Simulation summary

formula	symmetry	system	functional	remark	result	measured
corundum-type In2O3	R-3c	Cd substituting for In, 25% Cd	PBEsol+D3	-	total spin moment per cell 1 μB; largest single-site spin moment (m_max) 0.178 μB	-
Ga2TeSe	-	isolated sheet	LDA	doubtful	electron affinity (EA) 3.85 eV	-
CoPtCu5	Cm	(010) surface, 6.5 Å film	PBEsol	-	net spin moment 0.25 μB/atom	-
HfCd	-	(110) film, about 9 Å thick ({100} on the underlying cubic axes), with Li for the outermost Cd	PBE	-	electron work function 3.42 eV	-
Ge5SiC2	R3m, No. 160	-	PBEsol	-	cell length a 3.585 angstrom; unit cell dimension c 36.08 angstrom	-
wurtzite aluminum nitride(10-10)	-	film thickness 16.2 Å	r2SCAN	-	VBM depth below vacuum 5.80 eV	AlN (P63mc): ionisation energy 9.5 eV (air-exposed epitaxial film, unchanged after sputter and anneal, synchrotron ARUPS)
V2TaMoC4(0 1 0)	C2/m, No. 12	film thickness 4.5 Å	PBEsol	-	D(E) averaged from about 0.2 eV below to about 0.2 eV above EF 0.694 states/eV per atom	-
Ta2AsP(0 1 0)	Imm2, No. 44	film thickness 6.8 Å	PBE	-	electron work function 4.72 eV	-
MoSSe	Pm	sheet, 2 layers	HSE06@PBE	-	computed band gap 1.47 eV	MoSSe (Janus 1H monolayer, P3m1): optical gap 1.75 eV (monolayer, 77 K, photoluminescence)
Ti2SiGe	C2/m	(010) surface, 3.7 Å film	r2SCAN	-	electron work function 3.86 eV	-
CdCl2-type cobalt chloride	R-3m, No. 166	-	PBEsol	-	largest single-site spin moment (m_max) 2.530 μB	ordered moment 3.1 μB (rhombohedral, for Co, neutron diffraction)
TaW2Mo2	C2/m, No. 12	-	EAM (force field)	without LO-TO splitting	highest-frequency Γ mode without LO–TO splitting 237 cm^-1	-
pyrite-type copper ditelluride	-	neutral Cu_Te, Te-rich limit, 24-atom supercell	PBE	-	formation enthalpy 0.80 eV	-
Hf3SnO8	P-43m, No. 215	neutral Va_O (3-fold site), 24-atom cell, μi = μi(pure element)	SevenNet-0+D3(BJ) (machine-learned potential)	-	formation enthalpy 4.63 eV	-
HfZrWN3	Imm2	-	PBE	-	computed band gap 0.00 eV	-
Sb3GaSe4Te2	Cm, No. 8	isolated sheet, number of layers: 1	LDA	doubtful	electron affinity (EA) 4.80 eV	-
FeCoNi2(1 1 0)	Pmmm, No. 47	film thickness 8.0 Å	PBEsol	-	computed band gap 0.00 eV	-
In6Se5S	Cm, No. 8	isolated sheet, 2-layer stack	PBE+D3(BJ)	-	computed smallest valence-to-conduction band gap at the same k-point 1.188 eV	-
Nb4V2C3N3(1 0 0)	C2/m, No. 12	film thickness 9.1 Å	PBEsol	-	electron work function 3.88 eV	-
Sn2Ge5Si5	Pm	P substituting for Si (site 3 of 5), 1 in 10	SCAN	doubtful: it includes the strain energy of another functional's geometry	energy of substitution -0.05 eV	-
RhCuAl4(1 0 0)	I422, No. 97	film thickness 9.0 Å	PBEsol	-	electron work function 4.39 eV	-
KH2OBrCl2	Pc	-	PBEsol	-	D_calc 1.990 g/cm3; avg. NN distance rNN 1.766 angstrom; cell length a 4.262 angstrom; b-axis lattice constant 8.622 angstrom; unit cell dimension c 9.468 angstrom; interaxial angle β in the conventional cell 94.36 degrees	-
Ga2AlNAs2	I-4m2, No. 119	-	PBEsol	-	cell length a 3.738 angstrom; unit cell dimension c 15.81 angstrom	-
HfZrSi2C4	Cm	-	PET-MAD-S 1.6 (machine-learned potential)	-	transverse sound velocity vt of the polycrystalline aggregate 3.132 km/s; Debye characteristic temperature from elastic data 449.6 K	-